| Formula | Symmetry | Theory | Remark | Result | experimental value |
|---|---|---|---|---|---|
| IrSr$_3$O$_6$ | P2$_1$/c, monoclinic | r²SCAN | - | maximum on-site magnetic moment 1.19 μ_B; saturation magnetization 0.00 T; energy of the lowest non-ferromagnetic order relative to the ferromagnetic state -28 meV per magnetic atom | - |
| RuK$_4$O$_5$ | C2, monoclinic | r²SCAN | - | maximum on-site magnetic moment 0.87 μ_B; saturation magnetization 0.00 T | - |
| Nb$_2$ScO$_6$ | P4$_2$/mnm, tetragonal | r²SCAN | - | maximum on-site magnetic moment 0.19 μ_B; saturation magnetization 0.00 T; absolute value of the spin polarization at E$_F$ 0.00 %; energy of the lowest non-ferromagnetic order relative to the ferromagnetic state -12 meV per magnetic atom | - |
| Fe3Ni12Rh | P4/mmm | r²SCAN | - | maximum on-site magnetic moment 3.19 μ_B; saturation magnetization 1.28 T; absolute value of the spin polarization at E$_F$ 63 %; energy of the lowest non-ferromagnetic order relative to the ferromagnetic state 19 meV per magnetic atom | - |
| W3Co3N | Fd-3m | r²SCAN | - | maximum on-site magnetic moment 1.81 μ_B; saturation magnetization 0.76 T; absolute value of the spin polarization at E$_F$ 9 %; energy of the lowest non-ferromagnetic order relative to the ferromagnetic state 67 meV per magnetic atom | - |
| Cs2NiCl5 | P4/mmm | r²SCAN | - | maximum on-site magnetic moment 0.80 μ_B; saturation magnetization 0.00 T; energy of the lowest non-ferromagnetic order relative to the ferromagnetic state -144 meV per magnetic atom | - |
| Fe6Co | R-3m | r²SCAN | - | maximum on-site magnetic moment 2.88 μ_B; saturation magnetization 2.53 T; absolute value of the spin polarization at E$_F$ 60 %; energy of the lowest non-ferromagnetic order relative to the ferromagnetic state 160 meV per magnetic atom | - |
| NbPuO$_4$ | C2/c, monoclinic | r²SCAN | - | maximum on-site magnetic moment 4.41 μ_B; saturation magnetization 0.00 T; energy of the lowest non-ferromagnetic order relative to the ferromagnetic state -2 meV per magnetic atom | - |
| FeCr2O4 | I41/amd | r2SCAN+U | - | maximum on-site magnetic moment 3.32 μ_B; saturation magnetization 0.31 T; energy of the lowest non-ferromagnetic order relative to the ferromagnetic state -38 meV per magnetic atom | FeCr2O4 (spinel, Fd-3m): saturation moment per atom 0.11 μB |
| Fe$_3$Na$_5$As$_2$O$_{10}$ | P1, triclinic | r2SCAN+U | - | maximum on-site magnetic moment 3.43 μ_B; saturation magnetization 0.00 T; energy of the lowest non-ferromagnetic order relative to the ferromagnetic state -18 meV per magnetic atom | - |
| α-Sr2VO4 | I4/mmm | r²SCAN | the magnetic order is undecided | maximum on-site magnetic moment 0.79 μ_B; saturation magnetization 0.13 T; absolute value of the spin polarization at E$_F$ 99 %; energy of the lowest non-ferromagnetic order relative to the ferromagnetic state 0.0 meV per magnetic atom | - |
| Ce3Pt8Au | R3m | r²SCAN | the magnetic order is undecided | maximum on-site magnetic moment 0.97 μ_B; saturation magnetization 0.14 T; absolute value of the spin polarization at E$_F$ 42 % | - |
| IrSrBa$_2$ | Cmcm, orthorhombic | r2SCAN+rVV10 | - | maximum on-site magnetic moment 0.04 μ_B; saturation magnetization 0.01 T; absolute value of the spin polarization at E$_F$ 3 % | - |
| V2SiO5 | P-1 | r²SCAN | the magnetic order is undecided | maximum on-site magnetic moment 1.47 μ_B; saturation magnetization 0.00 T; energy of the lowest non-ferromagnetic order relative to the ferromagnetic state -33 meV per magnetic atom | - |
| IrRuO$_4$ | Cmmm, orthorhombic | r²SCAN | - | maximum on-site magnetic moment 0.50 μ_B; saturation magnetization 0.00 T; absolute value of the spin polarization at E$_F$ 0.00 %; energy of the lowest non-ferromagnetic order relative to the ferromagnetic state -16 meV per magnetic atom | - |
| V$_2$ScO$_4$ | I4$_1$/amd, tetragonal | r2SCAN+U | - | maximum on-site magnetic moment 1.84 μ_B; energy of the lowest non-ferromagnetic order relative to the ferromagnetic state -90 meV per magnetic atom | - |
| orthorhombic perovskite GaGdO$_3$ | - | r²SCAN | - | maximum on-site magnetic moment 6.86 μ_B; saturation magnetization 0.00 T; energy of the lowest non-ferromagnetic order relative to the ferromagnetic state -2 meV per magnetic atom | - |
| spinel Ni$_2$GeO$_4$ | - | r2SCAN+U | - | maximum on-site magnetic moment 1.70 μ_B; saturation magnetization 0.00 T; energy of the lowest non-ferromagnetic order relative to the ferromagnetic state -3 meV per magnetic atom | ordered moment 2.2 μB (cubic, for Ni, 4.2 K) |
| Ni$_4$LiO$_5$ | I4/m, tetragonal | r2SCAN+U | - | maximum on-site magnetic moment 1.56 μ_B; saturation magnetization 0.00 T; absolute value of the spin polarization at E$_F$ 0.00 %; energy of the lowest non-ferromagnetic order relative to the ferromagnetic state -26 meV per magnetic atom | - |
| Cr$_2$Nb$_4$Si$_5$ | Ibam, orthorhombic | r²SCAN | - | maximum on-site magnetic moment 2.05 μ_B; saturation magnetization 0.00 T; absolute value of the spin polarization at E$_F$ 0.00 %; energy of the lowest non-ferromagnetic order relative to the ferromagnetic state -98 meV per magnetic atom | - |
| ZnNiP4O12 | C2/c | r2SCAN+U | - | maximum on-site magnetic moment 1.74 μ_B; saturation magnetization 0.00 T; energy of the lowest non-ferromagnetic order relative to the ferromagnetic state -2 meV per magnetic atom | - |
| Co$_3$Fe$_4$ | R$\bar{3}$m, rhombohedral | r²SCAN | - | maximum on-site magnetic moment 2.87 μ_B; saturation magnetization 2.43 T; absolute value of the spin polarization at E$_F$ 42 %; energy of the lowest non-ferromagnetic order relative to the ferromagnetic state 155 meV per magnetic atom | - |
| Pt$_2$CoTi | P4/mmm, tetragonal | r²SCAN | - | maximum on-site magnetic moment 1.75 μ_B; saturation magnetization 0.00 T; absolute value of the spin polarization at E$_F$ 0.00 %; energy of the lowest non-ferromagnetic order relative to the ferromagnetic state -66 meV per magnetic atom | - |
| RhV2Se4 | C2/m | r²SCAN | - | maximum on-site magnetic moment 1.82 μ_B; saturation magnetization 0.00 T; absolute value of the spin polarization at E$_F$ 0.00 %; energy of the lowest non-ferromagnetic order relative to the ferromagnetic state -30 meV per magnetic atom | - |
| Fe$_3$Sr$_4$O$_{10}$ | I4/mmm, tetragonal | r²SCAN | the magnetic order is undecided | maximum on-site magnetic moment 3.28 μ_B; saturation magnetization 0.67 T; absolute value of the spin polarization at E$_F$ 41 %; energy of the lowest non-ferromagnetic order relative to the ferromagnetic state 1 meV per magnetic atom | - |
| TiGdO$_3$ | Pnma, orthorhombic | r2SCAN+U | - | maximum on-site magnetic moment 6.83 μ_B; saturation magnetization 1.18 T; energy of the lowest non-ferromagnetic order relative to the ferromagnetic state -25 meV per magnetic atom | saturation moment per atom 1.2 μB (single crystal, magnetometry) |
| Os$_3$Ta$_2$Y | P4/mmm, tetragonal | r²SCAN | - | maximum on-site magnetic moment 0.21 μ_B; saturation magnetization 0.00 T; absolute value of the spin polarization at E$_F$ 0.00 %; energy of the lowest non-ferromagnetic order relative to the ferromagnetic state -13 meV per magnetic atom | - |
| RbNa7Co2O6 | C2/m | r2SCAN+U | - | maximum on-site magnetic moment 2.37 μ_B; saturation magnetization 0.00 T; energy of the lowest non-ferromagnetic order relative to the ferromagnetic state -6 meV per magnetic atom | - |
| AlFe$_3$Zr$_2$ | P6$_3$/mmc, hexagonal | r²SCAN | - | maximum on-site magnetic moment 2.33 μ_B; saturation magnetization 0.00 T; absolute value of the spin polarization at E$_F$ 0.00 %; energy of the lowest non-ferromagnetic order relative to the ferromagnetic state -14 meV per magnetic atom | - |
| CuCo$_8$Hf$_3$ | R3m, rhombohedral | r²SCAN | - | maximum on-site magnetic moment 1.68 μ_B; saturation magnetization 0.72 T; absolute value of the spin polarization at E$_F$ 53 %; energy of the lowest non-ferromagnetic order relative to the ferromagnetic state 56 meV per magnetic atom | - |
| La3FeO6 | Cmc21 | r²SCAN | - | maximum on-site magnetic moment 3.62 μ_B; saturation magnetization 0.37 T; energy of the lowest non-ferromagnetic order relative to the ferromagnetic state 1 meV per magnetic atom | - |
| NiFe$_2$B | Pnma, orthorhombic | r²SCAN | - | maximum on-site magnetic moment 2.50 μ_B; saturation magnetization 1.55 T; absolute value of the spin polarization at E$_F$ 35 %; energy of the lowest non-ferromagnetic order relative to the ferromagnetic state 109 meV per magnetic atom | - |